DFT-PBEsol gives Hg₇InS₆Cl₅ (space group P1̄, #2) a volume of 25 Å³/atom. In the lab, it shows a volume of 25.02 Å³/atom (293 K, diffraction).
B3LYP predicts that Al has a volume of 17 Å³/atom. In experiments on it, the volume is 16.41 Å³/atom (diffraction).
DFT (LDA) gives CdI2-type PdTe₂ a volume of 23 Å³/atom. When it is measured, the volume is 23.90 Å³/atom (113 K, diffraction).
r2SCAN+D3 gives the chromium boride Cr₅B₃ (space group I4/mcm, #140) a volume of 9 Å³/atom. In experiments on it, the volume is 9.18 Å³/atom (diffraction).
DFT-r2SCAN predicts that TiOBr (space group Pmmn) has a volume of 19 Å³/atom. When TiOBr (Pmmn) is measured, the volume is 18.77 Å³/atom (diffraction).
DFT-r2SCAN gives ceria (CeO₂) (space group Fm3̄m, #225) a volume of 13 Å³/atom. When CeO2 (Fm-3m) is measured, the volume is 13.19 Å³/atom (295 K, diffraction).
RPBE gives the cesium antimonide Cs₂Sb (space group Pnma, #62) (remark: it relaxed far from the starting structure) a volume of 56 Å³/atom. When it is measured, the volume is 46.27 Å³/atom (diffraction).
LAK predicts that cubic Laves phase GdAl₂ has a volume of 21 Å³/atom.
rVV10 predicts that the scandium chloride ScCl₃ (space group R3̄, #148) has a volume of 26 Å³/atom. In the lab, it shows a volume of 26.11 Å³/atom (293 K, diffraction).
DFT-HSE06 gives Rb4Ge(P2S6)2 (space group C2/c) a volume of 30 Å³/atom. As measured, Rb4Ge(P2S6)2 (C2/c) has a volume of 27.35 Å³/atom (293 K, diffraction).
AM05 predicts that RbClO₃ (space group R3m, #160) (remark: it relaxed far from the starting structure) has a volume of 20 Å³/atom. Experiment gives RbClO3 (R3m) a volume of 17.51 Å³/atom (diffraction).
DFT-HSE06 predicts that the lanthanum magnesium titanium oxide La₂MgTiO₆ (space group P2₁/c, #14) has a volume of 12 Å³/atom. When it is measured, the volume is 12.10 Å³/atom (diffraction).
PET-OMat (a learned potential that was trained on PBE), at its own relaxed structure and not DFT's gives Mo2S3 (space group P21/m) a volume of 17 Å³/atom. When Mo2S3 (P21/m) is measured, the volume is 16.48 Å³/atom (diffraction).
rVV10 gives ScAu₂ intermetallic (space group I4/mmm, #139) a volume of 19 Å³/atom.
vdW-DF3-opt2 predicts that HgSb₄S₈ (space group C2/c, #15) has a volume of 24 Å³/atom. As measured, it has a volume of 24.64 Å³/atom (diffraction).
B3LYP predicts that rynersonite (CaTa₂O₆) has a volume of 13 Å³/atom. Measurements on it find a volume of 12.41 Å³/atom (diffraction).